r2SCAN+rVV10 predicts that PtSBr2 [P21/m] (-1% biaxial strain in the (100) plane) has a volume of 24.6 Å³/atom. r2SCAN+SOC predicts that V2MoRu [Fm-3m] has a volume of 13.8 Å³/atom. SevenNet-l3i5 (machine-learned potential) gives CoMo3 [No. 71] ([001] axis strained uniaxially by -0.5%) a volume of 14.7 Å³/atom. DFT-PBEsol predicts that Ba2Ga2O5 [No. 12] has a volume of 14.8 Å³/atom. DFT-HSE06 predicts that MgNi2Ga [No. 194] has a volume of 13.9 Å³/atom. DFT-PBEsol gives Zn3In2O6 [No. 160] a volume of 12.7 Å³/atom. DFT-PBEsol predicts that ordered ScP0.25As0.75 [No. 65] has a volume of 19.4 Å³/atom. r2SCAN+D4 predicts that LaCuZnAl2 [No. 119] has a volume of 19.3 Å³/atom. r2SCAN-L predicts that ScCuSi [No. 194] has a volume of 15.9 Å³/atom. PET-OMAD-S (machine-learned potential) predicts that PtPdSi4 [No. 123] has a volume of 15.9 Å³/atom. DFT-r2SCAN predicts that TiTaWMo [No. 6] has a volume of 16.4 Å³/atom. DFT-r2SCAN predicts that Cu3Ir4Ge2 [No. 164] has a volume of 13.3 Å³/atom. r2SCAN+SOC predicts that ordered Sn0.4Si0.1Ge0.5 [No. 8] has a volume of 27.1 Å³/atom. DFT-r2SCAN predicts that Y3CuS6 [P-1] has a volume of 22.2 Å³/atom. DFT-PBEsol gives SrMgZn2Ge2 [No. 164] (biaxial ε_∥ = -1.6%, (0001) plane) a volume of 19.9 Å³/atom. PBEsol+U predicts that tetragonal SrTiO3 [No. 140] has a volume of 12.0 Å³/atom. In the lab, SrTiO3 (I4/mcm) shows a volume of 11.84 Å³/atom (diffraction). DFT-PBEsol gives NiPt4Al5 [No. 123] a volume of 13.8 Å³/atom. DFT-PBEsol predicts that ordered In0.75Al0.25Sb [No. 121] has a volume of 33.2 Å³/atom. OFR2 gives MgCd2WO6 [R3] (at 5 GPa) a volume of 11.2 Å³/atom. DFT-r2SCAN predicts that CdRhNiPb [No. 216] has a volume of 16.6 Å³/atom. DFT-r2SCAN gives Ti2NbV2Fe [No. 12] a volume of 15.0 Å³/atom. DFT-r2SCAN predicts that CuPt-type PdAg has a volume of 16.1 Å³/atom. DFT-HSE06 gives BaZrO3 [No. 140] a volume of 14.7 Å³/atom. As measured, BaZrO3 (Pm-3m) has a volume of 14.73 Å³/atom (diffraction). SevenNet-0 (machine-learned potential) predicts that CuAl4InO8 [No. 160] has a volume of 10.4 Å³/atom. OFR2 predicts that beta-NaS has a volume of 20.9 Å³/atom. As measured, NaS (R-3m) has a volume of 26.23 Å³/atom (diffraction). DFT-PBEsol gives Rb2Na3LiH6 [No. 5] a volume of 16.8 Å³/atom. DFT-PBEsol predicts that TaIr2Cu [No. 139] has a volume of 14.3 Å³/atom. DFT-PBEsol predicts that As3GaN4 [No. 115] has a volume of 13.6 Å³/atom. DFT-PBEsol gives BaPO3 [No. 225] a volume of 11.7 Å³/atom. PET-MAD-S 1.6 (machine-learned potential) gives TaMo2Pt [No. 40] a volume of 16.0 Å³/atom. DFT-PBEsol gives ordered Mg0.5Zn0.5S [No. 156] ([1-100] axis strained uniaxially by +2%) a volume of 21.0 Å³/atom. MACE-MPA-0 (machine-learned potential) gives ZrRh3B [Pm-3m] a volume of 14.1 Å³/atom.